Computed values

ScZrCo2In in Cmmm, orthorhombic, at 2.5 GPa by PBE -> computed VBM–CBM gap 0.00 eV
CuGe3Te4 in Cmmm, orthorhombic, at 4 GPa by PBE -> DOS within ~0.2 eV of E_F 0.380 states/eV per atom
Ru2MnSn in Fm-3m by LDA (remark: not the ground state) -> magnetic moment 0.77 μB per atom
L12 FeNi3 in Pm-3m, cubic, -1% (001) biaxial strain by CHGNet 0.3.0 (machine-learned potential) -> mean atomic volume 10.9 Å³/atom [measured: unstrained FeNi3 (Pm-3m): volume = 11.14 Å³/atom (diffraction)]
BaCaSn2O6 in Amm2 by HSE03 -> computed VBM–CBM gap 2.65 eV
Cu2O in Pn-3m, +1.5% uniaxial strain along [110] by PBE -> computed lowest direct bandgap 0.349 eV [measured: unstrained Cu2O (Pn-3m): band gap = 2.17 eV]
Y2HfTiO7 in Cm by PBEsol -> lattice parameter a 6.745 Å, b lattice parameter 9.393 Å, lattice constant c 5.381 Å, ρ 5.110 g/cm³, mean distance to the closest neighbouring atom 1.940 Å, β (conventional cell) 100.3 °
Ni3O2 in R-3m, rhombohedral by PET-OMAD-S (machine-learned potential) -> mean atomic volume 10.9 Å³/atom
Al2PAs in Pmn2_1, orthorhombic, -0.8% (001) biaxial strain by SCAN -> computed lowest direct bandgap 2.030 eV
cubic potassium bismuthide, [110] axis strained uniaxially by -1% by PBEsol (remark: without LO-TO splitting) -> maximum zone-center phonon frequency (no LO-TO splitting) 113 cm⁻¹
Al3GaB2N6 in P1 by PET-MAD-S 1.6+D3(BJ) (machine-learned potential) -> elastic-constant Debye temperature T_D 1012 K
TiW in Cmmm, orthorhombic, (010) biaxial strain, ε_∥ = +3%, ε_⊥ = 0 by EAM (force field) -> min. optical phonon freq. at Γ (imag. as negative) 88.84 cm⁻¹